Task: estimate the EAM (force field) result for AlCoCu2Ti in #63.
Answer: V/N 13.8 Å3/atom

Q: What does DFT-r2SCAN give for Co2Ag5Al in P4mm?
A: The V/N is 15.3 Å3/atom.

Task: estimate the PET-OMAD-S (machine-learned potential) result for Ag2GeHgSTe3 in #1.
Answer: V/N 28.9 Å3/atom

Task: estimate the DFT-r2SCAN result for GaHf2SiTa2 in #5.
Answer: V/N 17.5 Å3/atom

Q: What does DFT-r2SCAN give for RbSb in #14?
A: The V/N is 42.8 Å3/atom.
Measurements on it find a volume of 41.24 Å³/atom (293 K, diffraction).

Task: estimate the PET-MAD-S 1.6 (machine-learned potential) result for Ge3Pd2Si3Sr2 in #5.
Answer: V/N 19.5 Å3/atom

Task: estimate the PET-OMat-S (machine-learned potential) result for Ga2In2S5Se in #5.
Answer: V/N 21.5 Å3/atom

Task: estimate the PET-OMat-S (machine-learned potential) result for BiNbTi2Zr4 in #38.
Answer: V/N 21.4 Å3/atom

Task: estimate the DFT-PBEsol result for K2H2SSe in P-1.
Answer: V/N 23.6 Å3/atom

Task: estimate the DFT-PBEsol result for Co4Zn in I4/m.
Answer: V/N 10.8 Å3/atom

Q: What does r²SCAN-L give for cubic Laves phase Ir2Yb?
A: The V/N is 17.7 Å3/atom.
In experiments on it, the volume is 17.37 Å³/atom (diffraction).

Q: What does DFT-PBEsol give for SrCaMg8Ge6 in I4/mmm?
A: The V/N is 22.0 Å3/atom.

Q: What does DFT-r2SCAN give for Pb3S2Te3Zn2 in #8?
A: The V/N is 31.4 Å3/atom.

Q: What does PET-OMat-S (machine-learned potential) give for Ge2LaPt in #63?
A: The V/N is 21.5 Å3/atom.

Q: What does DFT-HSE06 give for As3Be2Ge2P in #5?
A: The V/N is 19.0 Å3/atom.

Q: What does DFT-r2SCAN give for AgCu3S8Si2Zn2 in #5?
A: The V/N is 18.6 Å3/atom.

Task: estimate the DFT-r2SCAN result for Ti5WCo4 in P4/mmm.
Answer: V/N 13.5 Å3/atom

Q: What does PET-OMat-S (machine-learned potential) give for AuIn4IrSr2 in #38?
A: The V/N is 25.6 Å3/atom.

Q: What does r²SCAN+SOC give for Ta4Ga2C in Pbam?
A: The V/N is 15.7 Å3/atom.

Task: estimate the r²SCAN-L result for Br2Ca3ClP in #123.
Answer: V/N 27.5 Å3/atom

Task: estimate the DFT-HSE06 result for CsTl2NbTe4 in I-42m.
Answer: V/N 41.4 Å3/atom

Task: estimate the MACE-MPA-0 (machine-learned potential) result for B27-BTi.
Answer: V/N 10.5 Å3/atom
Experimentally, it has a volume of 10.67 Å³/atom (diffraction).

Q: What does DFT-PBEsol give for NiPdTe in #62?
A: The V/N is 16.2 Å3/atom.

Q: What does DFT-r2SCAN give for SrIn2S4 in I422?
A: The V/N is 26.3 Å3/atom.
Experiment gives SrIn2S4 (Fddd) a volume of 25.66 Å³/atom (diffraction).

Q: What does DFT-PBEsol give for GeS2-II?
A: The V/N is 23.4 Å3/atom.
In the lab, it shows a volume of 22.88 Å³/atom (diffraction).

Task: estimate the MACE-MPA-0 (machine-learned potential) result for C14 Laves phase Re2U.
Answer: V/N 18.1 Å3/atom
Measurements on it find a volume of 18.24 Å³/atom (diffraction).

Q: What does DFT-PBEsol give for Ba3O8Sn2Sr in #8?
A: The V/N is 15.9 Å3/atom.

Q: What does DFT-PBEsol give for ZrWMoN2 in Cc?
A: The V/N is 12.0 Å3/atom.

Q: What does PET-MAD-S 1.6+D3(BJ) (machine-learned potential) give for Al5InGa2Te2Se6 in Pm?
A: The V/N is 26.5 Å3/atom.

Q: What does r²SCAN+rVV10 give for BrCl5PtTl2 in #107?
A: The V/N is 26.0 Å3/atom.

Task: estimate the DFT-PBEsol result for CRhTi2 in #166.
Answer: V/N 12.4 Å3/atom

Q: What does DFT-HSE06 give for Al2In3P3Sb2 in #8?
A: The V/N is 26.7 Å3/atom.